First-principles data

Within GGA-PBE, HfZrO4 (Pc) is found to have a cell volume per atom of 12 Å^3/atom.
In experiments on TiMgO3 (R-3), the volume is 10.25 Å³/atom (diffraction). TiMgO3 (I4/mcm) was studied in LDA, where its cell volume per atom equals 10 Å^3/atom.
WZrN2 (R-3m) was studied in GGA-PBEsol, where its cell volume per atom equals 11 Å^3/atom.
GeSi4 (R3m) was studied in Tersoff (force field), where its cell volume per atom equals 21 Å^3/atom.
Within GGA-PBE, MgMnS2 (Cm) (remark: not the ground state) is found to have a cell volume per atom of 18 Å^3/atom.
Zr2CN (R-3m) (biaxially strained by -1% in the (0001) plane) was studied in GGA-PBEsol, where its cell volume per atom equals 12 Å^3/atom.
Measurements on InS (Pnnm) find a volume of 23.29 Å³/atom (diffraction). Within r²SCAN, InS (Pnnm) is found to have a cell volume per atom of 25 Å^3/atom.
Within PET-OMat-S+D3(BJ) (machine-learned potential), TiSiC2 (P3m1) is found to have a cell volume per atom of 12 Å^3/atom.